{"formula": "YAlSi (yttrium aluminum silicide)", "sg": "P-62m", "xc": "DFT-r2SCAN", "density of electronic states g(E) within roughly 0.2 eV on either side of the Fermi level [states/eV per atom]": 0.297}
{"formula": "Li3TaO4 (lithium tantalum oxide)", "sg": "C2/m", "case": "(010) surface, 4.6 Å film", "xc": "DFT-HSE06", "calculated band gap [eV]": 2.47, "measured": "bulk Li3TaO4 (alloy, Fm-3m): band gap 4.65 eV"}
{"formula": "Ti5Nb2 intermetallic", "sg": "C2/c", "case": "(001) surface, 8.0 Å film", "xc": "DFT-PBEsol", "density of electronic states g(E) within roughly 0.2 eV on either side of the Fermi level [states/eV per atom]": 1.496}
{"formula": "RuPtO4 (ruthenium platinum oxide)", "sg": "P2_1/c", "xc": "DFT-HSE06", "remark": "doubtful: it includes the strain energy of another functional's geometry", "formation energy from the elements [eV atom⁻¹]": -0.74}